Nb₂AlC MAX phase by HSE06+D3 -> unit-cell parameter a 3.058 Å, c-axis lattice parameter 13.664 Å; vs observed: a = 3.1, c = 13.8 Å (MAX phase)
rhombohedral B₄C by revTPSS -> enthalpy of formation -0.03 eV per atom; vs observed: formation enthalpy -17.1 kcal/mol, or -0.148 eV/atom (298 K)
orthorhombic CaTa₂O₆ by revPBE+D3 (remark: of the electrons alone, at long wavelengths) -> refractive index 2.21, birefringence Δn 0.210
orthorhombic BaI₂ by revTPSS -> calculated lowest direct bandgap 3.47 eV
olivine-type Cd₂GeO₄ (space group Pnma) by r²SCAN+D3 -> enthalpy of formation -1.59 eV per atom
CsCl-type LaAg (space group Pm-3m) by PBE0 -> C33 84.5 GPa, C44 25.0 GPa, C66 25.0 GPa; vs observed: C44 20.9 GPa (270 K, elastic constant measurement)
NdGaO3 (space group Pnma) by DFT (PBE) (remark: the highest polar mode's) -> TO(Γ) frequency 546 cm⁻¹
demicheleite-(Br) (BiSBr) (space group Pnma) by PBE0 -> enthalpy of formation -0.59 eV per atom; vs observed: formation enthalpy -168 kJ/mol (give or take 0.02, at 298 K, from decomposition pressures)
monoclinic RbAuI₃ (space group C2/m) by HSE06, corrected for spin-orbit coupling -> calculated lowest direct bandgap 1.57 eV
cubic Tl₃TaS₄ (space group I-43m) by HSE06+D3 -> calculated electronic band gap 3.18 eV; vs observed: band gap 2.6 eV
demicheleite-(Cl) (BiSCl) (space group Pnma), structure from r2SCAN with the rVV10 vdW correction by LC-ωPBE -> calculated electronic band gap 7.04 eV; vs observed: band gap 1.89 eV (SbSI type)
body-centered orthorhombic BeH₂ by MS2, Reuss's bound, as under hydrostatic pressure -> bulk modulus K 25 GPa
thio-LISICON Li₄GeS₄ by HSEsol -> volume 18.1 A^3/atom; vs observed: volume 18.59 Å³/atom (diffraction)
hexagonal Ce₃Al (space group P6₃/mmc) by r²SCAN+D3 (remark: in its own antiferromagnetic order) -> net spin moment 0.00 μ_B/atom
orthorhombic La₃LuSe₆ (space group Pnnm) by optB88-vdW -> unit-cell parameter a 14.744 Å, b-axis length 17.756 Å, c-axis lattice parameter 4.182 Å; vs observed: a = 14.62, b = 17.574, c = 4.154 Å (single crystal, 193 K, single-crystal X-ray diffraction, on the paper's own axes)
tetragonal Li₂TiGeO₅ (space group P4/nmm) by RPBE -> calculated lowest direct bandgap 3.72 eV
triclinic TlInP₂Se₆ (space group P-1) by B3LYP (remark: it relaxed far from the starting structure) -> volume 35.6 A^3/atom; vs observed: volume 26.06 Å³/atom (175 K, diffraction)
tugarinovite (MoO₂) by r²SCAN+U -> μ_spin(Mo) 1.24 Bohr magnetons
Ca12Al14O33 (space group I-4) by HSE06+D3 (remark: the highest of several in any direction) -> longitudinal optical phonon frequency at the Γ point 956 cm⁻¹
orthorhombic Cs₃Cu₂I₅ (space group Pnma) by rev-vdW-DF2 -> volume 41.6 A^3/atom; vs observed: volume 42.57 Å³/atom (diffraction)
cubic Y₃Ga₅O₁₂ (space group Ia-3d) by r²SCAN+D4 -> isotropic shear modulus 91.1 GPa, E_iso 234 GPa, aggregate Poisson's ratio 0.282, C11 294 GPa, C12 122 GPa, C13 122 GPa; vs observed: shear modulus 92 GPa (garnet, single crystal, average from measured elastic constants, Brillouin scattering), Young's modulus 235 GPa (garnet, single crystal, average from measured elastic constants, Brillouin scattering), Poisson's ratio 0.28 (garnet, single crystal, average from measured elastic constants, Brillouin scattering), C11 290.3 GPa (ultrasonic velocities), C12 117.3 GPa (garnet, single crystal, 300 K)
β-MnS (space group F-43m) by BLYP -> enthalpy of formation -0.76 eV per atom; vs observed: formation enthalpy -47.6 kcal/mol (β, sphalerite, 298 K)
B2 HfCo (space group Pm-3m) by revPBE+D3 -> net spin moment 0.45 μ_B/atom
fluorite CeO₂, geometry: r2SCAN by r²SCAN with independent particles and HSE06's gap, at 589 nm -> refractive index 2.53, birefringence Δn 0.000; vs observed: refractive index 2.18 (at 550 nm)
rock-salt RbBr by AM05 -> TO(Γ) frequency 74.1 cm⁻¹; vs observed: zone-centre TO phonon 89.7 cm⁻¹
orthorhombic Rb₂CuCl₄ (space group Cmce) by PBE0, Reuss's bound, as under hydrostatic pressure -> bulk modulus K 13 GPa
orthorhombic VAu₂ (space group Cmcm) by DFT (PBE) -> enthalpy of formation -0.04 eV per atom
orthorhombic ZnGeN₂ (space group Pna2₁), geometry: r2SCAN by DD-r²SCANH with spin-orbit coupling -> calculated lowest direct bandgap 3.68 eV; vs observed: band gap 3.2 eV
chalcopyrite-type ZnGeP₂ by LAK -> unit-cell parameter a 5.525 Å, c-axis lattice parameter 10.861 Å; vs observed: a = 5.46, c = 10.71 Å (chalcopyrite, 298 K)
CoCO3 (space group R-3c) by r²SCAN+D4 -> unit-cell parameter a 4.647 Å, c-axis lattice parameter 14.727 Å; vs observed: a = 4.66, c = 14.979 Å (calcite structure, powder, 300 K, energy-dispersive XRD)
orthorhombic KAg₁₁V₄O₁₆ (space group Pbca) by DFT-LDA -> unit-cell parameter a 10.160 Å, b-axis length 16.077 Å, c-axis lattice parameter 10.337 Å
orthorhombic LiMgPO₄ (space group Pnma) by r²SCAN0 (remark: of the electrons alone, at long wavelengths) -> refractive index 1.58, birefringence Δn 0.0168